DFT results

Mg₄IrPtAl₂ (P6̄m2), +2% biaxial strain in the (0001) plane, other dimensions held by r2SCAN+rVV10 => density of states within about 0.2 eV of the Fermi level 0.474 states/eV per atom
Mn₃CuAl₄ (Pmmm), +1.2% biaxial strain in the (001) plane by DFT (r2SCAN) => net magnetic moment 1.05 μB/atom
Pd3V2S8 (P-3m1) by rVV10 => mean electron effective mass 0.94 m_e
V3Cr4 (R-3), at 5 GPa by DFT-LDA => computed band gap 0.00 eV
Ni₃AgPb₂Bi (Cm), on the lattice of Ni3AgSn2Bi by optPBE-vdW => density of states within about 0.2 eV of the Fermi level 0.536 states/eV per atom
C₇H₈N₄Te (P2₁), -3% biaxial strain in the (010) plane, other dimensions held by mBEEF (remark: doubtful) => hole mass (harmonic mean over directions) 7.115 m_e
InAl₇As₇P (Cm), +3% biaxial strain in the (100) plane by DFT (r2SCAN) => computed band gap 1.63 eV
Co₂MnGa (P4/mmm), P4/mmm order with 67% unlike pairs by SOGGA (remark: doubtful: the result may owe much to the strain of another method's geometry) => net magnetic moment 1.03 μB/atom; vs experiment: Co2MnGa (L21 full Heusler (Cu2MnAl type), Fm-3m): saturation moment per atom = 1.012 μB (magnetometry)